First-principles data

the Ti-W-Co compound TiWCo6 [P-6m2] was studied in DFT (r2SCAN), where its DOS near EF (about ±0.2 eV) equals 0.846 states/eV per atom.
titanium tantalum silicide (TiTaSi2) [Immm] (+3% biaxial strain in (010), no Poisson relaxation) was studied in DFT (LDA), where its DOS near EF (about ±0.2 eV) equals 0.551 states/eV per atom and its mean Fermi velocity ⟨vF⟩ equals 5.136 10⁵ m/s.
Within DFT (r2SCAN), manganese(II) selenide (MnSe) [P63/mmc] (under 16 GPa pressure) (remark: not the ground state; doubtful: it relaxed to a cell whose proportions differ from the given one's by over 8%; without LO-TO splitting) is found to have a highest optical phonon frequency at Γ of 257 1/cm.
In experiments on AlAs (F-43m), the smallest direct gap is 3.02 eV (300 K). Within revPBE, wurtzite AlAs [P63mc] is found to have a theoretical minimum direct band gap of 1.781 eV.
Within PBE+D3, indium gallium selenide (InGa3Se4) [Cm] is found to have an effective mass of electrons of 0.10 m0.
zinc tungsten oxide (Zn4WO7) [F-43m] ((111) biaxial strain, ε = -2%) was studied in DFT (LDA), where its average volume per atom equals 12 A^3/atom.
In experiments on unstrained Cs3ZnCl5 (I4/mcm), the volume is 34.39 Å³/atom (292 K, diffraction). cesium zinc chloride (Cs3ZnCl5) [I4/mcm] ([110] axis strained uniaxially by -1.5%) was studied in MACE-MPA-0+D3(BJ) (machine-learned potential), where its average volume per atom equals 34 A^3/atom.
As measured, SnO2 (P42/mnm) has a volume of 11.97 Å³/atom (diffraction). Within DFT (r2SCAN), rutile stannic oxide [P42/mnm] is found to have an average volume per atom of 12 A^3/atom.
copper aluminum titanium oxide (CuAlTi2O6) [R3] was studied in r²SCAN+D3(BJ) (remark: doubtful), where its average ε∞ equals 8.243 and its zero-frequency electronic refractive index (directional average) equals 2.871.
Sn2SeTe [Amm2] ((001) biaxial strain, ε = +3%) was studied in DFT (LDA), where its total energy per atom referenced to zero strain equals 19.19 meV atom⁻¹ and its mean in-plane normal stress in the tension-positive convention equals 3.429 GPa.
the Pd-Co-Ni compound PdCoNi6 [P4/mmm] was studied in SevenNet-l3i5 (machine-learned potential), where its lowest ω_opt(Γ) (< 0 if imaginary) equals 116.0 1/cm.
yttrium scandium gallium nitride (Y2Sc4GaN7) [R3m] (constrained to the Y2Sc4InN7 lattice) was studied in DFT (PBEsol) (remark: doubtful: the gap is so narrow that the bands may be inverted), where its hole eff. mass (directional harmonic avg.) equals 0.571 m0.
Within optB88-vdW, hafnium zirconium molybdenum nitride (HfZrMoN3) [P3m1] ((0001) biaxial strain, ε = -1.2%) is found to have a DOS near EF (about ±0.4 eV) of 0.407 states/eV per atom.
Within DFT (PBEsol), TiBi2S6 [Fdd2] is found to have an average volume per atom of 31 A^3/atom.
the Ni-Ru compound NiRu [Pm-3m] (under 1.5 GPa pressure) was studied in PW91, where its DOS near EF (about ±0.2 eV) equals 1.105 states/eV per atom and its mean Fermi velocity ⟨vF⟩ equals 4.382 10⁵ m/s.
Within DFT (LDA), tantalum molybdenum selenide (TaMoSe4) [P-6m2] ((0001) biaxial strain, ε = +1.2%) is found to have an average volume per atom of 20 A^3/atom.
GeO [Cmc21] was studied in rev-vdW-DF2, where its first-shell O bond distance (max.) equals 1.997 Å.
Within DFT (PBEsol), cubic perovskite KBiO3 [Pm-3m] (remark: without LO-TO splitting) is found to have a highest optical phonon frequency at Γ of 556 1/cm.
tungsten triselenide (WSe3) [Pm-3m] was studied in DFT (r2SCAN), where its elastic tensor component C44 equals 18.93 GPa, its polycrystalline Poisson's ratio ν (Hill average) equals 0.324, its vL (polycrystal) equals 4.656 km s⁻¹, its transverse elastic wave velocity in the polycrystal equals 2.376 km s⁻¹ and its Debye temperature derived from elastic moduli equals 256.1 K.
Within DFT (PBEsol), defect pyrochlore silver tantalate is found to have a theoretical minimum direct band gap of 1.446 eV.
Within GLLB-SC, indium aluminum nitride (In2AlN3) [I-4m2] is found to have an effective mass of electrons of 0.12 m0.
nickel dioxide (NiO2) [Fd-3m] ((001) biaxial strain, ε = -1%) was studied in DFT (PBE) (remark: doubtful: the k-points may have missed a band edge, or a crossing of bands), where its theoretical minimum direct band gap equals 1.184 eV.
In experiments on unstrained CuO (monoclinic tenorite, C2/c), the highest zone-centre phonon is 633.5 cm⁻¹ (powder, in situ Raman). Within DFT (PBE), CuO [P42/mmc] (+1.5% shear strain between [110] and [001]) (remark: without LO-TO splitting) is found to have a highest optical phonon frequency at Γ of 516 1/cm.
the W-Nb compound WNb5 [P2/m] was studied in DFT (PBEsol), where its average distance from the Nb site to its 8 nearest neighbors equals 2.813 Å.
Experimentally, CrB (Cmcm) has a = 2.967, b = 7.868, c = 2.931 Å (Guinier-Hägg X-ray diffraction, on the paper's own axes) and a density of 6.2 g/cm³ (single crystal). CrB [Cmcm] was studied in DFT (PBEsol), where its a-axis lattice constant equals 2.897 Å, its cell length b equals 7.778 Å, its cell parameter along the c axis equals 2.897 Å, its crystallographic density Dx equals 6.391 g cm⁻³ and its average nearest-neighbor distance equals 1.955 Å.
Within WC, a sheet of BSb is found to have an ionization potential (IP) of 4.6 eV.
Within DFT (PBEsol), CsCl-type InSe [Pm-3m] (remark: doubtful) is found to have a DOS near EF (about ±0.2 eV) of 0.381 states/eV per atom.
Within PET-OMAD-S (machine-learned potential), a sheet of Si2AsP (biaxial strain ε∥ = +1%) is found to have a total energy per atom referenced to zero strain of 1.811 meV atom⁻¹ and a mean in-plane stress (σxx + σyy)/2 (negative in compression) of 0.913 N/m.
Within LAK, Rb2Sn2Cl3I3 [Pmmm] (remark: doubtful: it includes the strain energy of another functional's geometry) is found to have an enthalpy of formation of -1.3 eV atom⁻¹.
rubidium silver antimonide (Rb2AgSb) [Cmcm] ((100) biaxial strain, ε = +1.6%) was studied in HSE06@PBE, where its theoretical energy band gap equals 1.8 eV.
Within PBE0@PBE, Zr7As4O8 [P-1] is found to have a theoretical minimum direct band gap of 1.872 eV.
the Nb-W compound NbW2 [Fmmm] was studied in DFT (PBE), where its DOS near EF (about ±0.2 eV) equals 0.457 states/eV per atom and its mean Fermi velocity ⟨vF⟩ equals 7.869 10⁵ m/s.